compound	space group	case	functional	result	experiment
Ag3GeS4	Pmn21	+2% uniaxial strain along [001]	DFT-r2SCAN	lattice constant a 7.749 Å; b-axis lattice constant 6.795 Å; unit-cell edge length c 6.787 Å; ρ_calc 4.874 g/cm³; average nearest-neighbour interatomic distance 2.333 Å; minimum first-shell coordination distance d_min of Ge 2.230 Å	-
MgS (magnesium sulfide)	R3m	-	TASK	effective mass of electrons 0.32 m0	-
chalcopyrite CdGeP2	-	-	DFT-PBEsol	atomic volume 22 Å³/atom	volume 22.15 Å³/atom (diffraction)
Y5SeP4	R-3m	on the lattice of Sc5SeP4	DFT-HSE06	computed E_gap 0.0 eV	-
GaCuS2 (gallium copper sulfide)	R-3m	-	DFT-r2SCAN	effective mass of electrons 0.31 m0	GaCuS2 (I-42d): electron mass 0.13 m_e (phase-shift-difference)
RbYO2 (rubidium yttrium oxide)	P63/mmc	at 10 GPa	r2SCANh	computed minimum direct band gap 5.410 eV	-
Hf2SnV2S10	P-3m1	-	r2SCAN+rVV10	maximum site-projected spin moment 1.304 μ_B	-
ordered Al0.5Ga1.5O3	R3	-	HSE06@PBE	computed E_gap 5.1 eV	Al0.5Ga1.5O3 (alloy, monoclinic beta, C2/m): band gap 5.15 eV (film, XPS energy loss onset)